Calculated properties

Mn2FeAl3 [P4/mmm], -1% biaxial strain in the (001) plane by PET-OMat-S (machine-learned potential) -> V/N 12.6 Å3/atom
monoclinic K2Ge2Se5 [#14] by DFT-PBEsol -> V/N 31.6 Å3/atom [experimental value: volume 31.09 Å³/atom (100 K, diffraction)]
tetragonal SnAg8 [#139] by DFT-PBEsol -> V/N 17.3 Å3/atom
tetragonal PtTiGe [#129] by DFT-PBEsol -> V/N 18.2 Å3/atom
rhombohedral NbLaP2 [#166] by PET-MAD-S 1.6 (machine-learned potential) -> V/N 20.8 Å3/atom
Ba2IrO4 [I4/mmm] by DFT-r2SCAN -> V/N 15.3 Å3/atom
tetragonal ZrHf3O8 [#121], -1% biaxial strain in the (001) plane by PET-OMAD-S (machine-learned potential) -> V/N 10.7 Å3/atom
triclinic PN2F5 [#1] by PET-MAD-S 1.6+D3(BJ) (machine-learned potential) -> V/N 15.3 Å3/atom
Bi2PS2 [C2/m] by MACE-MPA-0 (machine-learned potential) -> V/N 26.2 Å3/atom
rhombohedral Ag3Rb2CsAs2 [#166], -3% biaxial strain in the (0001) plane by DFT-PBEsol -> V/N 28.6 Å3/atom
FePtNi3 [Cmcm] by DFT-PBEsol -> V/N 11.6 Å3/atom
rock-salt AlP [Fm-3m] by DFT-HSE06 -> V/N 15.9 Å3/atom
hexagonal SnTi2N [#194] by N12 -> V/N 14.1 Å3/atom
tetragonal Ni4Pd3Fe [#139] by rVV10 -> V/N 13.1 Å3/atom
La2TiN2Se2 [I4/mmm] by DFT-PBEsol -> V/N 18.2 Å3/atom
orthorhombic W2TaHfSi4 [#47] by DFT-PBEsol -> V/N 15.1 Å3/atom